DFT results

We ran r2SCAN, from the optical spectrum on rhombohedral Bi<sub>3</sub>Se<sub>4</sub> in R-3m, #166 and found that its Drude plasma energy ħω_p is 3.27 eV.
We ran Meep, on r2SCAN+U with the gap of HSE06 on tetragonal CaLa<sub>2</sub>Cu<sub>2</sub>O<sub>6</sub> in I4/mmm, #139 and found that its 193 nm extinction ratio as a wire-grid polarizer is 13.2 dB and its wire-grid transmission for the passed polarisation at 193 nm is 43 %.
We ran HSE06 on cubic BaLa<sub>2</sub>O<sub>4</sub> in Fd-3m, #227 and found that its calculated VBM–CBM gap is 4.8 eV.
When 6H-strontium manganite is calculated with r2SCAN with the gap of HSE06, with independent particles, the extinction coefficient k of the film at 248 nm is 1.65 and the film n at 248 nm is 2.29.
When orthorhombic Pd<sub>8</sub>InGe<sub>2</sub> in Immm, #71 is calculated with r2SCAN, the bulk modulus K is 162 GPa.
When Nb5Sb4 in I4/m is calculated with PBEsol, the bulk modulus K is 109 GPa.
We ran Boltzmann equation in r2SCAN+rVV10 on monoclinic GaAlTe<sub>3</sub> in Cc, #9 and found that its off-diagonal share of the lattice thermal conductivity at 300 K from r2SCAN Boltzmann transport is 1.21 %, its lattice thermal conductivity anisotropy ratio κ<sub>max</sub>/κ<sub>min</sub> at 300 K (BTE, r2SCAN) is 1.52, its worst-direction phonon thermal conductivity k<sub>ph</sub> at 300 K (Boltzmann transport, r2SCAN) is 3.21 W/(m·K), its average phonon broadening relative to mode frequency at 300 K from the BTE with the r2SCAN functional is 0.91 % and its direction-averaged lattice contribution to the thermal conductivity at 300 K from Boltzmann transport theory at the r2SCAN level is 4.09 W/(m·K).
We ran r2SCAN on orthorhombic Ti<sub>3</sub>AlO in Cmcm, #63 and found that its density ρ is 4.49 g/cm3, its energy above the convex hull of competing phases is 59 meV atom⁻¹, its atomisation energy per atom is 5.42 eV atom⁻¹ and its N(E<sub>F</sub>) is 0.73 per eV per atom.
We ran HSE06+D3 on rhombohedral PbSb<sub>2</sub>Te<sub>4</sub> in R-3m, #166 and found that its calculated smallest valence-to-conduction band separation at the same k-point is 0.41 eV, its density ρ is 7.34 g/cm3 and its energy above the convex hull of competing phases is 9 meV atom⁻¹.
We ran r2SCAN+rVV10 on hexagonal BiPO4 in P3121 and found that its bulk modulus K is 69 GPa. In the lab, BiPO4 (P21/c) shows a bulk modulus of 117 GPa (high-pressure powder X-ray diffraction).
We ran r2SCAN on beta-dicalcium silicate and found that its enthalpy of formation is -3.3 eV atom⁻¹. Experimentally, Ca2SiO4 (P21/c) has a formation enthalpy of -2307.5 kJ/mol (β).
When orthorhombic Ba<sub>2</sub>YAlTe<sub>5</sub> in Cmc2<sub>1</sub>, #36 is calculated with HSE06, the calculated smallest valence-to-conduction band separation at the same k-point is 1.81 eV.
We ran AMSET (on r2SCAN's bands) on tetragonal Tl<sub>2</sub>ZnSnTe<sub>4</sub> in I-42m, #121 and found that its μ<sub>e</sub> in the photodiode is 99.8 cm2/V·s and its mobility μ<sub>p</sub> of holes in the photodiode material is 28.0 cm2/V·s.
When tetragonal MgGa<sub>2</sub>Te<sub>4</sub> in I-4, #82 is calculated with r2SCAN+rVV10, the bulk modulus K is 32 GPa.
When Rb2PdP2 in Cmcm is calculated with Boltzmann equation in the hybrid HSE06, the relative coherence contribution to the lattice thermal conductivity at 300 K (BTE, HSE06) is 12.79 %, the lattice thermal conductivity anisotropy ratio κ<sub>max</sub>/κ<sub>min</sub> at 300 K (BTE, HSE06) is 2.17, the HSE06-BTE phonon thermal conductivity at 300 K, minimised over all directions is 0.56 W/(m·K), the phonon ⟨Γ/ω⟩ at 300 K (HSE06, BTE) is 3.43 % and the average lattice thermal conductivity at 300 K (HSE06) is 0.838 W/(m·K).
We ran HSE06 on monoclinic SbSe<sub>2</sub> in C2/m, #12 and found that its enthalpy of formation is -0.2 eV atom⁻¹.